As measured, Si3N4 (P31c) has a volume of 10.49 Å³/atom (diffraction). When alpha-Si3N4 is calculated with PET-MAD-S 1.6+D3(BJ) (machine-learned potential), the volume is 10.3 Å³/atom. We ran PBE+D3(BJ) on hexagonal WSTe (P-6m2) and found that its volume is 20.4 Å³/atom. When a freestanding sheet of GeI2 is calculated with DFT-LDA, the electron affinity is 3.92 eV. We ran GGA-PBE on tetragonal BaSrNb2O6 (barium strontium niobium oxide) (P4/mmm) (at a pressure of 3 GPa) and found that its density of states within about 0.2 eV of the Fermi level is 0.254 states/eV per atom. When trigonal InY3Al2N6 (indium yttrium aluminum nitride) (P3m1) is calculated with PET-OMAD-S (machine-learned potential), the formation energy is -1.10 eV/atom. When rhombohedral Sr2N (strontium nitride) (R-3m) (uniaxial strain ε = +1.6% along [0001]) is calculated with PW91, the density of states within about 0.2 eV of the Fermi level is 0.320 states/eV per atom, the mean Fermi velocity is 4.716 10⁵ m/s, the energy relative to the unstrained cell is 0.828 meV/atom and the uniaxial stress, positive in tension is 0.634 GPa. When TiV2NbO8 (Cmm2) (+4.5% shear strain between [001] and [100]) is calculated with GGA-PBEsol, the net magnetic moment is 0.25 μB/atom. We ran GGA-PBEsol on zinc-blende HfC (uniaxial [001] strain of +3%, laterally clamped) (remark: doubtful: the gap is so narrow that the bands may be inverted) and found that its mean electron effective mass is 0.50 m_e. When SnGe2Te3 (P-3m1) (+2% biaxial strain in the (0001) plane) is calculated with PET-OMat-S (machine-learned potential), the energy relative to the unstrained cell is 3.541 meV/atom and the mean in-plane stress, positive in tension is 0.986 GPa. We ran AM05 on tetragonal ZrGeO4 (P-4m2) (remark: doubtful) and found that its hole mass (harmonic mean over directions) is 1.604 m_e. We ran r²SCAN on trigonal SrZn2P2 (strontium zinc phosphide) (P-3m1) and found that its volume is 20.5 Å³/atom. We ran GGA-PBE on hexagonal TaMn2 intermetallic (P63/mmc) (remark: doubtful) and found that its net magnetic moment is 0.17 μB/atom.